Computed values

When bulk Mo (Im-3m) is measured, the band gap is 0 eV (a metal, no gap). WC predicts that cubic Mo(001) [#229] (thickness t = 11.0 Å) has a computed energy band gap of 0.0 eV.
DFT (PBEsol) predicts that a two-dimensional (2D) nanosheet of PtSSe (remark: doubtful) has an ionization potential (IP) of 6.3 eV.
DFT (PBEsol) predicts that a neutral Si-site vacancy (V_Si) in tetragonal CoNiSi₄ [#123] (24-atom simulation cell) has an average DOS within approximately ±0.4 eV of the Fermi level of 0.310 states/eV per atom.
DFT (r2SCAN) gives Se substituting for Br in Ag3SBr [R3] (25% Se) a lattice parameter a of 6.729 Å, a cell length c of 8.480 Å, an average bond length at the dopant site (6 nearest neighbors) of 2.764 Å and a per-atom volume change ΔV/V_0 of -0.890 %.
DFT (r2SCAN) predicts that tetragonal HfNbO₄(001) [#88] (thickness t = 10.4 Å) has an E_surf of 1.3 J m⁻².
In the lab, Ge (Fd-3m) shows a volume of 22.64 Å³/atom (298 K, diffraction). DFT (PBE) gives diamond-cubic Ge [#227] a V/N of 24 A^3/atom.
In experiments on Au (Fm-3m), the mean surface energy is 1.4 J/m² (solid-vapor). SevenNet-0 (machine-learned potential) gives 2H-Au(0001) (thickness t = 7.3 Å) an E_surf of 0.7 J m⁻².
DFT (PBE) predicts that tetragonal Zr₃TiN₄ [#123] ((001) biaxial strain, ε_∥ = +0.75%) has an average DOS within approximately ±0.4 eV of the Fermi level of 0.394 states/eV per atom.
As measured, Sb2Te3 (rhombohedral, R-3m) has a formation enthalpy of -56.5 kJ/mol (298 K). DFT-LDA gives Sb2Te3 [Pnma] (remark: doubtful: it includes the strain energy of another functional's geometry) a formation energy per atom of -0.1 eV per atom.
DFT (PBEsol) predicts that monoclinic ZrTiGe₂Si₂(100) [#5] (thickness t = 4.4 Å) has an E_vac − E_F of 4.2 eV.
rev-vdW-DF2 gives a two-dimensional (2D) nanosheet of monoclinic SnGeS₂ [#11] (2 ML) a ⟨d_NN⟩ of 2.511 Å, a thickness excluding van der Waals radii of 19.27 Å and a mean interlayer distance of 10.98 Å.
DFT (PBEsol) gives orthorhombic Ti₂N₂O(010) [#36] (thickness t = 9.0 Å) a ⟨d_NN⟩ of 1.812 Å, a z_max − z_min of the slab's atomic positions of 8.712 Å and a shortest interatomic distance d_min of 1.752 Å.
DFT (PBE) gives orthorhombic MnCo₂Au(110) [#25] (thickness t = 6.4 Å) an average DOS within approximately ±0.2 eV of the Fermi level of 1.048 states/eV per atom, a spin polarization P close to the Fermi level of -63.47 % and a maximum spin magnetic moment on a single atom of 3.829 μ_B.
DFT (PBE) gives a neutral Hf-site vacancy (V_Hf) in monoclinic HfO₂ (24-site supercell, μ_O at the O-rich limit) a formation energy of 5.8 eV.
hybrid DFT (HSE06) gives monoclinic ScGa₂AlN₄ [#8] a computed energy band gap of 3.1 eV.
DFT (r2SCAN) predicts that the (10-10) surface of MnBi [P63/mmc] (14.6 Å film) has an average DOS within approximately ±0.2 eV of the Fermi level of 0.374 states/eV per atom and a maximum spin magnetic moment on a single atom of 3.901 μ_B.
DFT (PBE) gives trigonal CsTlI₂ [#164] a lattice parameter a of 5.184 Å, a cell length c of 9.020 Å, a mass density of 4.675 g cm⁻³, a ⟨d_NN⟩ of 3.685 Å and a mean Tl–neighbor distance (6 nearest neighbors) of 3.619 Å.
When CsTlF3 (Fm-3m) is measured, a = 9.545 Å (synchrotron powder XRD). DFT-LDA predicts that cubic CsTlF₃ [#225] has a lattice parameter a of 9.306 Å, a mass density of 6.498 g cm⁻³, a ⟨d_NN⟩ of 2.413 Å and a mean Tl–neighbor distance (6 nearest neighbors) of 2.327 Å.
HSEsol predicts that a two-dimensional (2D) nanosheet of 1T-Sc₂CCl₂ [#164] (2 ML) has an electron affinity of 4.8 eV.
DFT (PBEsol) gives a (101̄0)-oriented film of K₂RhF₆ (t ≈ 10 Å, outermost K atoms replaced with Na) a ⟨d_NN⟩ of 2.047 Å, a thickness excluding van der Waals radii of 8.194 Å and a substituent–host nearest-neighbor distance in the film of 2.332 Å.
HSEsol predicts that monoclinic Sc₃AlN₄(010) [#12] (thickness t = 4.6 Å) has an electron affinity of 2.8 eV.
TPSS predicts that MgZnS2 [P-4m2] has a computed energy band gap of 2.8 eV.
PBEsol+D3 gives a two-dimensional (2D) nanosheet of monoclinic SnSSe [#12] (2 ML) (remark: doubtful) a conduction-band effective mass of 0.32 m_0.
DFT (PBE) predicts that P incorporated on the Sn sublattice (P_Sn) (site 2 of 2) in trigonal Ge₂Sn [#156] (substitution level 1/8) has a lattice parameter a of 4.268 Å, a cell length c of 10.43 Å, an average bond length at the dopant site (4 nearest neighbors) of 2.484 Å and a per-atom volume change ΔV/V_0 of -1.834 %.
DFT (PBEsol) predicts that orthorhombic Ti₃CN₂(001) [#71] (thickness t = 9.0 Å) has an E_surf of 3.0 J m⁻².
PET-OMat-S (machine-learned potential) predicts that Tl2BiSbSe4 [C2/m] has a Hill shear modulus of 16.43 GPa, an E_VRH of 42.61 GPa, a Poisson's ratio (Hill) of 0.296, an aggregate compressional wave velocity V_P of 2.791 km s⁻¹, a transverse elastic wave velocity in the polycrystal of 1.501 km s⁻¹ and a Debye temperature (elastic) of 160.5 K.
PBE+D3(BJ) predicts that monoclinic TiPt₃SSe₇ [#6] (remark: doubtful) has an average DOS within approximately ±0.4 eV of the Fermi level of 0.228 states/eV per atom.
DFT (PBEsol) gives monoclinic NiWO₄(001) [#13] (thickness t = 9.8 Å) (remark: not the ground state) an electron affinity of 5.9 eV.
DFT (PBEsol) gives Nb2CN [P4/mmm] (remark: doubtful) an average DOS within approximately ±0.4 eV of the Fermi level of 0.450 states/eV per atom.
DFT (PBEsol) gives C49 TiSi2 [Cmcm] an average DOS within approximately ±0.2 eV of the Fermi level of 0.256 states/eV per atom.
DFT (PBE) gives trigonal Sc₂Ge₂S₅ [#164] a computed energy band gap of 0.9 eV.
Experimentally, bulk LaNbO4 (monoclinic fergusonite, C2/c) has a band gap of 4.35 eV (powder, UV-vis diffuse reflectance). rev-vdW-DF2 gives scheelite LaNbO₄(001) (thickness t = 5.9 Å) a computed smallest direct gap of 4.163 eV.